Simulation summary

Crystal	Symmetry	Case	Method	Cell volume per atom [Å³/atom]	experimental value
BaAgNiAl5	Imm2	-	DFT-r2SCAN	19.4	-
Cs4Li2PBi	Amm2	-	DFT (LDA)	36.3	-
HfZrV4Mo2C6	Pm	-	DFT-PBEsol	11.0	-
C6Br4O6Ru2	C2/m	at 4 GPa	r2SCAN+D3(BJ)	16.3	-
Mo2O3	R-3c	+2% uniaxial strain along [11-20]	DFT-PBEsol	10.4	-
AlB₄N₅	I4̄	+3% uniaxial strain along [001]	DFT-PBEsol	6.8	-
Y₃Au₂Cd₃ intermetallic	P6̄2m	-	PET-OMat-S (machine-learned potential)	24.5	-
CH3N3O2S	P-1	-	r2SCAN+D3(BJ)	11.1	volume 11.45 Å³/atom (120 K, diffraction)